F6Fr2Ni (space group #225)
functional: DSH
computed largest spacing between adjacent energy levels near the Fermi level: 7.581 eV
computed energy gap between occupied and unoccupied states: 7.581 eV

InNa3O8P2 (space group #12), Si on the P site (SiP), substitution level 1/8
functional: HSE06 hybrid DFT
computed largest spacing between adjacent energy levels near the Fermi level: 3.384 eV
computed energy gap between occupied and unoccupied states: 2.022 eV
net spin magnetisation per cell: 1 μB
maximum spin magnetic moment on a single atom: 0.695 μB

Ca14Mg4SN11 (space group P1)
functional: sX-LDA
remark: doubtful: the moment doesn't fit the electron count, so bands are partly filled on this k-mesh
computed largest spacing between adjacent energy levels near the Fermi level: 1.101 eV
computed energy gap between occupied and unoccupied states: 0.000 eV
maximum spin magnetic moment on a single atom: 0.039 μB

Cd4S3Te (space group R3m)
functional: HSE06 hybrid DFT
computed largest spacing between adjacent energy levels near the Fermi level: 0.670 eV
computed energy gap between occupied and unoccupied states: 0.670 eV

Mg2Cd3HgTe6 (space group P3m1), neutral Mg vacancy (site 2 of 2), 36-atom cell
functional: r2SCAN+D3(BJ)-ATM
remark: doubtful
computed largest spacing between adjacent energy levels near the Fermi level: 0.827 eV

WO3 (space group Pbcm), Mo substituting for W, 1 in 8
functional: vdW-DF2
computed largest spacing between adjacent energy levels near the Fermi level: 1.424 eV
computed energy gap between occupied and unoccupied states: 1.424 eV
lab value: undoped WO3 (P21/c): band gap = 2.7 eV (indirect)

Pb3SrTe4 (space group #65), Ba on the Sr site (BaSr), substitution level 1/4
functional: TPSSh
computed largest spacing between adjacent energy levels near the Fermi level: 1.508 eV
computed energy gap between occupied and unoccupied states: 1.508 eV

hexagonal GaTe (space group #194)
functional: r2SCAN+rVV10
computed largest spacing between adjacent energy levels near the Fermi level: 0.507 eV
computed energy gap between occupied and unoccupied states: 0.507 eV
lab value: GaTe (P63/mmc): smallest direct gap = 1.45 eV (film, optical transmission)

InGa2AlAs4 (space group Pmm2), neutral As vacancy (next to 2 Al and 2 In), 32-atom cell
functional: TPSSh
computed largest spacing between adjacent energy levels near the Fermi level: 0.470 eV
computed energy gap between occupied and unoccupied states: 0.000 eV

Zn8NiP15 (space group P1)
functional: HSE06 hybrid DFT
computed largest spacing between adjacent energy levels near the Fermi level: 0.557 eV
computed energy gap between occupied and unoccupied states: 0.000 eV

Al2Te6Zn3 (space group #146), neutral Al-on-Zn antisite (AlZn), calculated in a cell of 33 atoms
functional: TM
computed largest spacing between adjacent energy levels near the Fermi level: 1.674 eV
computed energy gap between occupied and unoccupied states: 0.000 eV

LiO (space group #12)
functional: AM05
computed largest spacing between adjacent energy levels near the Fermi level: 2.845 eV
computed energy gap between occupied and unoccupied states: 2.845 eV
lab value: LiO (P63/mmc): optical gap = 3.0 eV (powder, 295 K, UV/Vis diffuse reflectance)

H4PtSr2 (space group #139), neutral Sr-site vacancy (VSr), calculated in a cell of 35 atoms
functional: DFT-LDA
computed largest spacing between adjacent energy levels near the Fermi level: 0.991 eV
computed energy gap between occupied and unoccupied states: 0.991 eV

CdSe3Zn2 (space group #9), P on the Se site (PSe) (site 3 of 3), substitution level 1/18
functional: HSE06 hybrid DFT
computed largest spacing between adjacent energy levels near the Fermi level: 1.815 eV
computed energy gap between occupied and unoccupied states: 0.000 eV

HgTe4Zn3 (space group #31), S on the Te site (STe) (site 1 of 3), substitution level 1/16
functional: evGW@r2SCAN
computed largest spacing between adjacent energy levels near the Fermi level: 1.683 eV
computed energy gap between occupied and unoccupied states: 1.683 eV

Cl6MgV2 (space group #12), neutral Cl-site vacancy (v(Cl)) (next to 2 Mg and 1 V), calculated in a cell of 27 atoms
functional: LC-ωPBE
remark: not the ground state
computed largest spacing between adjacent energy levels near the Fermi level: 7.056 eV
computed energy gap between occupied and unoccupied states: 7.056 eV
net spin magnetisation per cell: 19 μB
maximum spin magnetic moment on a single atom: 2.858 μB

clinopyroxene GeMnO3, Ga on the Ge site (GaGe), substitution level 1/8
functional: r2SCAN meta-GGA
remark: not the ground state
computed largest spacing between adjacent energy levels near the Fermi level: 0.612 eV
computed energy gap between occupied and unoccupied states: 0.074 eV

sylvite (ClK), neutral K-site vacancy (VK), calculated in a cell of 32 atoms
functional: WC
computed largest spacing between adjacent energy levels near the Fermi level: 5.212 eV
computed energy gap between occupied and unoccupied states: 0.000 eV
lab value: undoped ClK (Fm-3m): band gap = 8.7 eV

cubic O2Zn, Mg on the Zn site (MgZn), substitution level 1/16
functional: DD-r2SCANH
computed largest spacing between adjacent energy levels near the Fermi level: 5.945 eV
computed energy gap between occupied and unoccupied states: 5.945 eV
lab value: O2Zn (Pa-3): band gap = 4.6 eV (nanostructure, optical absorption)

GePdSe4, two-dimensional crystal
functional: HSE12
computed largest spacing between adjacent energy levels near the Fermi level: 1.259 eV
computed energy gap between occupied and unoccupied states: 1.259 eV

KCrS2 (space group R3m), Sn substituting for Cr, 1 in 7
functional: DD-RSH-CAM
computed largest spacing between adjacent energy levels near the Fermi level: 1.393 eV
computed energy gap between occupied and unoccupied states: 1.095 eV
net spin magnetisation per cell: 17 μB
maximum spin magnetic moment on a single atom: 3.197 μB

B-O5V2, Pt on the vanadium site (Pt(V)), 12.5% Pt doping
functional: HSE06 hybrid DFT
computed largest spacing between adjacent energy levels near the Fermi level: 1.258 eV
computed energy gap between occupied and unoccupied states: 0.941 eV
net spin magnetisation per cell: 1 μB
maximum spin magnetic moment on a single atom: 0.418 μB
lab value: undoped O5V2 (Pmmn): band gap = 2.2 eV

ilmenite CdSnO3 (space group R-3), Hg substituting for Cd, 1 in 8
functional: HSE06 hybrid DFT
computed largest spacing between adjacent energy levels near the Fermi level: 2.555 eV
computed energy gap between occupied and unoccupied states: 2.555 eV
lab value: undoped CdSnO3 (ilmenite, R-3): band gap = 3.07 eV

LiNbO3-type ZnSnO3 (space group R3c)
functional: GW (G0W0 from HSE06)
computed largest spacing between adjacent energy levels near the Fermi level: 3.615 eV
computed energy gap between occupied and unoccupied states: 3.615 eV
lab value: band gap = 3.4 eV